Q: What does PBEsol give for ordered Si₀.₀₆₂₅Ge₀.₉₃₇₅ (space group P3m1)?
A: The density is 5.100 g/cm³, the mean distance to the nearest neighbour is 2.449 Å, the lattice constant a is 4.000 Å, the lattice constant c is 26.25 Å and the mean distance from the Si site to its 4 nearest neighbours is 2.433 Å.

Q: What does PBE give for Zn2SSe (space group Cm)?
A: The density is 4.592 g/cm³, the mean distance to the nearest neighbour is 2.390 Å, the lattice constant a is 20.51 Å, the lattice constant b is 3.949 Å, the lattice constant c is 6.479 Å and the β of the conventional cell is 90.00 °.

Q: What does PBE give for In₂NiSn (space group P4/mmm)?
A: The density is 7.987 g/cm³, the mean distance to the nearest neighbour is 2.855 Å, the lattice constant a is 3.166 Å, the lattice constant c is 8.440 Å and the mean distance from the Ni site to its 12 nearest neighbours is 2.890 Å.

Task: estimate the r2SCAN result for ordered In₀.₇₅Sc₀.₂₅N (space group Pm).
Answer: density 6.025 g/cm³, mean distance to the nearest neighbour 2.134 Å, lattice constant a 5.647 Å, lattice constant b 3.548 Å, lattice constant c 6.128 Å and β of the conventional cell 90.03 °

Q: What does PBE give for ordered Sc₀.₈Ga₀.₂N (space group C2/m)?
A: The density is 4.747 g/cm³, the mean distance to the nearest neighbour is 2.217 Å, the lattice constant a is 10.45 Å, the lattice constant b is 3.162 Å, the lattice constant c is 7.726 Å and the β of the conventional cell is 118.8 °.

Task: estimate the r2SCAN result for In4BSc3N8 (space group P3m1).
Answer: density 5.262 g/cm³, mean distance to the nearest neighbour 2.021 Å, lattice constant a 3.460 Å, lattice constant c 21.83 Å and mean distance from the B site to its 4 nearest neighbours 1.907 Å

Q: What does r2SCAN give for CaLa2Se4 (space group I-42d)?
A: The density is 5.658 g/cm³, the mean distance to the nearest neighbour is 3.003 Å, the lattice constant a is 9.034 Å, the lattice constant c is 9.118 Å and the mean distance from the Se site to its 9 nearest neighbours is 3.257 Å.

Q: What does PBEsol give for antifluorite lithium selenide (space group Fm-3m)?
A: The density is 2.933 g/cm³, the mean distance to the nearest neighbour is 2.575 Å, the lattice constant a is 5.946 Å and the mean distance from the Se site to its 8 nearest neighbours is 2.575 Å.
Measurements on Li2Se (Fm-3m) find a density of 2.91 g/cm³ and a = 6.017 Å (295 K).

Task: estimate the PBEsol result for IrNi (space group P4/mmm).
Answer: density 16.95 g/cm³, mean distance to the nearest neighbour 2.568 Å, lattice constant a 2.642 Å, lattice constant c 3.524 Å and mean distance from the Ir site to its 12 nearest neighbours 2.592 Å

Task: estimate the PBE result for CoCuSn₂ (space group P-6m2).
Answer: density 8.242 g/cm³, mean distance to the nearest neighbour 2.570 Å, lattice constant a 4.061 Å, lattice constant c 10.15 Å and mean distance from the Co site to its 8 nearest neighbours 2.598 Å

Task: estimate the PBEsol result for BaPbTi₂O₆ (space group Fm-3m).
Answer: density 7.206 g/cm³, mean distance to the nearest neighbour 2.140 Å, lattice constant a 7.907 Å and mean distance from the Pb site to its 12 nearest neighbours 2.796 Å

Q: What does PBE give for aluminium niobate (space group P-4m2)?
A: The density is 5.063 g/cm³, the mean distance to the nearest neighbour is 1.906 Å, the lattice constant a is 3.399 Å, the lattice constant c is 5.222 Å and the mean distance from the Al site to its 4 nearest neighbours is 1.911 Å.

Q: What does PBEsol give for Al2Ga2SbAs3 (space group Pm)?
A: The density is 4.625 g/cm³, the mean distance to the nearest neighbour is 2.480 Å, the lattice constant a is 5.784 Å, the lattice constant b is 4.093 Å, the lattice constant c is 8.188 Å and the β of the conventional cell is 90.08 °.

Task: estimate the PBEsol result for niobium phosphide (space group P6₃/mmc).
Answer: density 5.453 g/cm³, mean distance to the nearest neighbour 2.430 Å, lattice constant a 4.208 Å, lattice constant c 4.919 Å and shortest distance from Nb to another atom 2.430 Å
In experiments on NbP (tetragonal, I41md), the density is 6.5 g/cm³ (298 K).

Task: estimate the rev-vdW-DF2 result for SnCdS₂ (space group P-6m2).
Answer: density 3.971 g/cm³, mean distance to the nearest neighbour 2.565 Å, lattice constant a 4.101 Å, lattice constant c 16.95 Å and mean distance from the Cd site to its 3 nearest neighbours 2.434 Å

Q: What does PBEsol give for ScPb₂SbO₆ (space group P4/mmm) (P4/mmm order with 67% unlike pairs)?
A: The density is 8.445 g/cm³ and the mean distance to the nearest neighbour is 2.159 Å.